Calculated properties

TaPtZn2 (P4mm, No. 99), (110) facet, t_film = 6.0 Å by r²SCAN+rVV10+SOC => near-Fermi-level density of states (DOS, window half-width ≈ 0.2 eV) 0.469 states/eV per atom
ZrInSn (Cmcm, No. 63), (001) facet, t_film = 6.2 Å by HSEsol => near-Fermi-level density of states (DOS, window half-width ≈ 0.2 eV) 0.561 states/eV per atom
YCuZn (P31m, No. 157), Cd_{Zn}, 1/9 substitution by DFT (PBEsol) => near-Fermi-level density of states (DOS, window half-width ≈ 0.4 eV) 0.699 states/eV per atom
MgAl2Nb6C3 (Cm, No. 8) by DFT (PBEsol) (remark: doubtful: it relaxed to a cell whose proportions differ from the given one's by over 8%) => near-Fermi-level density of states (DOS, window half-width ≈ 0.4 eV) 0.389 states/eV per atom, polycrystalline shear modulus in the Voigt-Reuss-Hill approximation 111.0 GPa, modulus of elasticity (Hill average) 272.3 GPa, maximum zone-centre vibrational frequency of the computational cell 661.5 cm^-1, mixing energy relative to MgNb2C and AlNb2C in the R3m structure -1.398 meV atom⁻¹, Hill-averaged Poisson ratio 0.227
RuSbAs (P21/c, No. 14) by DFT (PBEsol) (remark: without LO-TO splitting) => highest phonon wavenumber at q = 0 (without LO–TO splitting) 270 cm^-1
B19 MoRh, (100) facet, t_film = 8.8 Å by DFT (r2SCAN) => work function φ 4.63 eV
Zr4N3 (C2/m, No. 12) by DFT (PBEsol) => near-Fermi-level density of states (DOS, window half-width ≈ 0.4 eV) 0.365 states/eV per atom
tantalum disulfide (TaS2) (R-3m, No. 166), Cu_{Ta}, 1/8 substitution by rVV10 => near-Fermi-level density of states (DOS, window half-width ≈ 0.4 eV) 0.481 states/eV per atom
KCr3O8 (P-1, No. 2), neutral O_{i}, 36 atoms per supercell by hybrid DFT (HSE06) => theoretical largest gap near E_F 2.641 eV, theoretical gap between the highest occupied and lowest unoccupied levels 2.641 eV, cell spin magnetic moment 9 μ_B, largest local spin magnetic moment μ_spin 2.518 μ_B
PbSn2HgTe4 (P2/m, No. 10), neutral Te_{Sn} (site 1 of 2), 32-site supercell, all Δμ = 0 relative to the elemental phases by MACE-MPA-0 (machine-learned potential) => defect formation enthalpy ΔH_f 0.73 eV
Hf4Co7Si6 (Im-3m), Al substituting for Co (6-fold site), 1 in 14 by DFT (r2SCAN) => lattice parameter a 7.691 Å, mean distance between the dopant and its 6 nearest neighbours 2.603 Å, ΔV_atom/V_atom 2.268 %
Zr2InAl (P4/mmm, No. 123), (110) facet, t_film = 4.3 Å by DFT (LDA) => work function φ 3.91 eV
MgLa2Cu4Si3 (C222, No. 21), Zn_{Si} (5-fold site), 1/9 substitution by N12 => near-Fermi-level density of states (DOS, window half-width ≈ 0.4 eV) 0.481 states/eV per atom
NaLi2Ca6N3Te3 (C2/m, No. 12) by DFT (PBEsol) (remark: doubtful: the gap is so narrow that the bands may be inverted) => average electron effective mass 0.28 m_e
Mg2Ni3In3 (P63/mcm), neutral H interstitial, 32-atom cell by r²SCAN+rVV10 => near-Fermi-level density of states (DOS, window half-width ≈ 0.4 eV) 0.325 states/eV per atom
Sc2AgGa (P4/mmm, No. 123), (110) facet, t_film = 7.0 Å by r²SCAN+SOC => surface energy per unit area 1.28 J m-2
SrCaAu2Zn2 (P-3m1, No. 164), (11-20) facet, t_film = 11.3 Å by r²SCAN+SOC (remark: doubtful: it includes the strain energy of another functional's geometry) => surface energy per unit area 0.87 J m-2
Cu3NbSeTe3 (R3m, No. 160), Sb_{Se}, 1/4 substitution by MACE-MPA-0 (machine-learned potential) => ΔE_sub 1.75 eV
MgLaCuGa (F-43m, No. 216), In_{Mg}, 1/8 substitution by PET-OMat-S (machine-learned potential) => ΔE_sub -0.20 eV
ZrTi2Nb6 (C2/m, No. 12), (010) facet, t_film = 6.9 Å by hybrid DFT (HSE06) => work function φ 4.64 eV
Mg3IrZn8 (Cm, No. 8), neutral V_{Mg} (next to 1 Ir, 3 Mg and 12 Zn), 36 atoms per supercell by DFT (PBEsol) => near-Fermi-level density of states (DOS, window half-width ≈ 0.4 eV) 0.218 states/eV per atom
manganese hexafluorotitanate (MnTiF6) (Fm-3m, No. 225), O_{F}, 1/24 substitution by DD-RSH-CAM => theoretical largest gap near E_F 7.081 eV, theoretical gap between the highest occupied and lowest unoccupied levels 7.081 eV, cell spin magnetic moment 19 μ_B, largest local spin magnetic moment μ_spin 4.554 μ_B
chalcopyrite silver gallium sulfide (I-42d, No. 122), Zn_{Ag}, 12.5% Zn doping by WC => theoretical largest gap near E_F 0.795 eV, theoretical gap between the highest occupied and lowest unoccupied levels 0.000 eV; vs observed: undoped AgGaS2 (I-42d): band gap = 2.7 eV (77 K, photoluminescence excitation)
AlB2 (P6/mmm), Ge substituting for Al, 1 in 8 by DFT (LDA) => near-Fermi-level density of states (DOS, window half-width ≈ 0.4 eV) 0.126 states/eV per atom
Mo2Mn3Fe (R-3m, No. 166) by MGGAC => theoretical bandgap energy 0.00 eV
EuRhAl4Si2 (P4/mmm, No. 123), Ru_{Rh}, 1/4 substitution by hybrid DFT (HSE06) => near-Fermi-level density of states (DOS, window half-width ≈ 0.4 eV) 0.203 states/eV per atom, electron spin polarization in an energy window around E_F 6.67 %, cell spin magnetic moment 27.89 μ_B, largest local spin magnetic moment μ_spin 6.918 μ_B
CsMgH3 (R-3m, No. 166), Ca_{Mg} (site 1 of 2), 8.33% Ca doping by DFT (r2SCAN) => theoretical largest gap near E_F 3.167 eV, theoretical gap between the highest occupied and lowest unoccupied levels 3.167 eV
Heusler MnCo2Si (Fm-3m, No. 225), Au_{Si}, 1/8 substitution by MACE-MPA-0 (machine-learned potential) => ΔE_sub 2.57 eV
LiO2Cl (P42/ncm), sheet, 2 layers by HSE12s => ionisation energy 6.01 eV
Hf2ZrTiTe8 (C2/m, No. 12), free-standing 2D crystal, 2-layer slab by r²SCAN+rVV10 => cleavage energy 0.34 J m-2
CaLa3Te4 (Cmmm, No. 65), neutral V_{Te} (next to 2 Ca and 4 La), 32-site supercell, all Δμ = 0 relative to the elemental phases by DFT (LDA) => defect formation enthalpy ΔH_f 4.17 eV
r-boron nitride (R3m, No. 160), Si_{N}, 1/32 substitution by r²SCAN+rVV10 => cell spin magnetic moment 1 μ_B, largest local spin magnetic moment μ_spin 0.191 μ_B